wurtzite GaN (space group P63mc), (10-10) surface, 11.0 Å film by HSE06@PBE -> computed direct gap E_g,dir 2.828 eV [experimental value: bulk GaN (P63mc): band gap = 3.4 eV (bulk)]
ordered Ga0.5Al0.5Te (space group P3m1, trigonal), free-standing 2D crystal, 3 layers by PBE+D3 -> computed direct gap E_g,dir 1.584 eV
bcc Pb by r2SCAN meta-GGA -> average volume per atom 31 A^3/atom [experimental value: Pb (Fm-3m): volume = 30.32 Å³/atom (diffraction)]
TiTa2NbO8(0 1 0) (space group Imm2, orthorhombic), 6.9 Å film by DFT (PBEsol) -> WF 3.9 eV
orthorhombic PtSi(0 0 1) (space group Pnma, orthorhombic), 8.9 Å film by optB88-vdW -> WF 5.0 eV [experimental value: PtSi (Pnma): work function = 5.4 eV (300 K)]
ordered TiSi0.5Ge0.5(1 0 0) (space group Pmn21, orthorhombic), 7.3 Å film by rSCAN -> electronic density of states near the Fermi level (within about 0.2 eV) 0.611 states/eV per atom
YTh3 (space group Pm-3m), (111) surface, 11.5 Å film by DFT (PBEsol) -> computed band gap 0.0 eV
CaPtO3 (space group Cmcm), neutral O vacancy (4-fold site), 30-atom cell by DFT (PBE) -> average outward breathing displacement of the defect's nearest neighbours -0.057 Å, maximum host-atom displacement 0.161 Å
LaIrP (space group I41md, tetragonal) by DFT (PBE) (remark: doubtful: it includes the strain energy of another functional's geometry) -> E_form -1.2 eV/atom
AlBN2(0 1 0) (space group Pmc21, orthorhombic), 15.0 Å film by HSE06@PBE -> ionization potential 6.1 eV
ZnSnCTe(11-20) (space group R3m, rhombohedral), 3.8 Å film by PET-MAD-S 1.6 (machine-learned potential) -> E_surf 0.5 J/m^2
ordered In0.5Ga0.5S0.25Te0.75 (space group P3m1, trigonal) by SevenNet-l3i5+D3(BJ) (machine-learned potential) -> bulk modulus 29 GPa
AgIn(11-20) (space group P3m1, trigonal), 4.7 Å film by DFT-LDA -> computed band gap 0.0 eV
CuO, (101) thin film, about 8 Å thick, with Se for the outermost O by r2SCAN meta-GGA -> magnetic moment 0.1 μB/atom
ordered Ga0.5Al0.5As (space group Pmc21, orthorhombic), neutral point defect Al(Ga), 32-atom cell by DFT-LDA -> computed largest spacing between adjacent energy levels near the Fermi level 0.750 eV, computed HOMO-LUMO gap 0.750 eV
MgCu2-type ScAl2, point defect Ti(Sc), 1 in 8 by r2SCAN meta-GGA -> electronic density of states near the Fermi level (within about 0.4 eV) 0.493 states/eV per atom
ZrOSe (space group P4/nmm), (100) surface, 3.6 Å film by r2SCAN meta-GGA -> computed band gap 1.6 eV
HfTiN (space group Cmmm, orthorhombic), neutral point defect V(N) (next to 4 Hf and 2 Ti), 24-atom cell by WC -> electronic density of states near the Fermi level (within about 0.4 eV) 0.570 states/eV per atom
Al2GaP2As (space group P3m1), (11-20) surface, 5.9 Å film by DFT-LDA -> CBM depth below vacuum 5.1 eV
TiW3(1 0 0) (space group C2/m, monoclinic), 8.9 Å film by DFT-LDA -> WF 4.6 eV
In2GaSb3 (space group I-4m2), (100) surface, 6.8 Å film by DFT (PBEsol) -> nearest-neighbor distance averaged over all atoms 2.744 Å, extent of the slab's atomic coordinates along the surface normal 5.204 Å, smallest interatomic separation 2.637 Å
Cu3Al2 (space group C2/m, monoclinic) by r2SCAN meta-GGA -> electronic density of states near the Fermi level (within about 0.2 eV) 0.188 states/eV per atom
CdSiMoO6 (space group P312, trigonal), neutral point defect Mo(i), 27-atom cell, from the pure elements by DFT (PBE) (remark: doubtful: it includes the strain energy of another functional's geometry) -> defect formation energy 2.5 eV
Al6PAs3Sb2 (space group Cm, monoclinic), neutral point defect V(As) (site 2 of 3), 36-atom cell, from the pure elements by PET-OMat-S (machine-learned potential) -> defect formation energy 3.8 eV